Computed values

Q: What does DFT-PBE give for MgZn3O4 [Pmm2] (+1.5% biaxial strain in the (001) plane, other dimensions held)?
A: The softest optical mode frequency at q = 0 (negative if unstable) is 102.9 cm-1.

Task: estimate the DFT-PBE result for C15 Pd2Ca.
Answer: density of states N(E) averaged over approximately E_F ± 0.2 eV 0.564 states/eV per atom

Task: estimate the DFT-r2SCAN result for YSc2InN4 (yttrium scandium indium nitride) [P2/m] (under biaxial strain of +3.6% in the (001) plane, other dimensions fixed).
Answer: computed min. direct gap 1.175 eV

Task: estimate the SevenNet-l3i5 (machine-learned potential) result for HfTiNbN3 (hafnium titanium niobium nitride) [P3m1].
Answer: elastic stiffness c44 135.6 GPa, polycrystalline Poisson's ratio ν (Hill average) 0.318, longitudinal wave velocity of the polycrystalline aggregate 6.362 km/s, transverse sound velocity v_t of the polycrystalline aggregate 3.287 km/s and Debye temperature from elastic constants 494.3 K

Task: estimate the DFT-PBE result for the Ca-Hf-Cu-Hg compound CaHfCu7Hg3 [Pm] (remark: doubtful: it includes the strain energy of another functional's geometry).
Answer: ΔH_f 0.01 eV/atom

Task: estimate the PW91 result for W4NbC5 [I4/mmm].
Answer: density of states N(E) averaged over approximately E_F ± 0.2 eV 0.476 states/eV per atom

Task: estimate the r²SCAN+D3(BJ) result for ZnO (zinc oxide) [R-3m].
Answer: V/N 9.7 Å^3/atom
Experimentally, ZnO (P63mc) has a volume of 11.90 Å³/atom (293 K, diffraction).

Task: estimate the DFT-r2SCAN result for T1-Mo5Si3.
Answer: density of states N(E) averaged over approximately E_F ± 0.4 eV 0.577 states/eV per atom

Q: What does DFT-PBEsol give for CsRb5Au2Ge8 (cesium rubidium gold germanide) [Pmm2] (biaxial ε_∥ = -1.6%, (001) plane)?
A: The unit-cell parameter a is 6.837 Å, the b-axis length is 12.11 Å, the unit-cell edge length c is 6.127 Å, the mass per unit volume is 5.024 g/cm³, the mean nearest-neighbour distance is 2.874 Å and the shortest Cs–X distance (X in the first shell) is 3.508 Å.

Task: estimate the PET-OMAD-S (machine-learned potential) result for ordered Hf0.5Ti0.5Ge [Amm2] (biaxial ε_∥ = +2%, (001) plane).
Answer: E(ε) − E(0) 9.785 meV per atom and mean biaxial stress (tension positive) 4.477 GPa

Task: estimate the DFT-HSE06 result for ordered GaP0.5As0.5 [R3m] (at the lattice parameters of In2PAs).
Answer: computed VBM–CBM gap 0.16 eV
Experimentally, unstrained GaP0.5As0.5 (alloy, F-43m) has a band gap of 2.05 eV.

Task: estimate the HSEsol result for HfZrTi2O8 [Pmmm].
Answer: computed VBM–CBM gap 3.29 eV

Task: estimate the DFT-PBE result for Zr4HfCN4 [R-3m] ([0001] axis strained by +4.5%, remaining dimensions unchanged).
Answer: density of states N(E) averaged over approximately E_F ± 0.2 eV 0.295 states/eV per atom

Q: What does DFT-PBE give for ScPO4 [I-4] (remark: without LO-TO splitting)?
A: The ω_max(Γ) is 1060 cm-1.

Task: estimate the PBE+D3(BJ) result for SnPt2Se6 [P-3m1] (+2% uniaxial strain along [0001]).
Answer: computed VBM–CBM gap 0.00 eV

Task: estimate the DFT-PBEsol result for B6N5As [Cm].
Answer: softest optical mode frequency at q = 0 (negative if unstable) 182.3 cm-1

Q: What does DFT-r2SCAN give for alpha-AlLiO2 [R-3m]?
A: The softest optical mode frequency at q = 0 (negative if unstable) is 258.0 cm-1, the mean high-frequency relative permittivity is 2.910, the static refractive index n(0) averaged over directions is 1.706 and the Δn (n_e − n_o) is -0.048.
Experiment gives AlLiO2 (phase not stated) a refractive index of 1.624 (at 589 nm, in the basal plane).

Q: What does HSEsol give for ordered Ge0.75Si0.25 [R3m] (biaxial ε_∥ = -2.4%, (11-20) plane)?
A: The computed min. direct gap is 0.808 eV.

Task: estimate the SevenNet-0 (machine-learned potential) result for ordered Hg0.5Zn0.5Se [P3m1] (biaxial ε_∥ = +1.6%, (0001) plane).
Answer: V/N 27.6 Å^3/atom

Q: What does DFT-PBEsol give for GaCuSTe [R3m] (-2% [0001] uniaxial strain) (remark: without LO-TO splitting)?
A: The ω_max(Γ) is 390 cm-1.

Q: What does vdW-DF-cx give for the Ag-Cd-Sn compound Ag5CdSn2 [Pmm2]?
A: The ΔH_f is -0.03 eV/atom.

Q: What does HSE06@PBE give for NaLiBa2As2 (sodium lithium barium arsenide) [P-62m] (biaxial ε_∥ = +1.5%, (10-10) plane)?
A: The computed min. direct gap is 1.440 eV.

Task: estimate the DFT-PBEsol result for CdZnO2 [P3m1] (-1.5% uniaxial strain along [0001]).
Answer: V/N 13.9 Å^3/atom

Task: estimate the DFT-PBE result for a nanosheet of SnPb2GeS4 (remark: doubtful).
Answer: electron affinity (EA) 2.62 eV

Task: estimate the GFN1-xTB (tight binding) result for rutile TiO2 (+1.5% shear deformation between [001] and [100]).
Answer: electron effective mass m* 1.15 m_e
Experimentally, unstrained TiO2 (anatase, I41/amd) has an electron mass of 1 m_e (smallest effective mass, slightly oxygen-deficient).

Q: What does vdW-DF-cx give for a nanosheet of ordered GaTe0.5Se0.5 (uniaxial strain of +2% parallel to the shortest primitive vector) (remark: without LO-TO splitting)?
A: The ω_max(Γ) is 291 cm-1.

Q: What does DFT-PBE give for PbCd5Se6 (lead cadmium selenide) [P3m1] (biaxial ε_∥ = +2.4%, (0001) plane)?
A: The unit-cell parameter a is 4.516 Å, the unit-cell edge length c is 21.91 Å, the mass per unit volume is 5.335 g/cm³, the mean nearest-neighbour distance is 2.733 Å, the shortest Pb–X distance (X in the first shell) is 2.924 Å and the longest Pb–neighbour distance in the first coordination sphere is 3.117 Å.

Task: estimate the DFT-PBEsol result for ZnTe (zinc telluride) [P6422].
Answer: softest optical mode frequency at q = 0 (negative if unstable) 50.10 cm-1

Task: estimate the DFT (LDA) result for Cd2Mn3O8 (cadmium manganese oxide) [C2/m] (biaxial ε_∥ = +1.5%, (010) plane).
Answer: V/N 10.9 Å^3/atom
Measurements on unstrained Cd2Mn3O8 (C2/m) find a volume of 11.22 Å³/atom (diffraction).

Task: estimate the WC result for In3NP2 [P3m1] (remark: doubtful: it includes the strain energy of another functional's geometry).
Answer: ΔH_f 0.02 eV/atom

Task: estimate the DFT-PBE result for WMo [Cmmm] (-2% biaxial strain in the (100) plane).
Answer: density of states at the Fermi level 0.540 states/eV per atom, ⟨v_F⟩ 7.995 10⁵ m/s, E(ε) − E(0) 22.80 meV per atom and mean biaxial stress (tension positive) -11.61 GPa

Task: estimate the DFT-PBE result for the Ag-Cu-In compound AgCuIn [R3m].
Answer: ΔH_f 0.13 eV/atom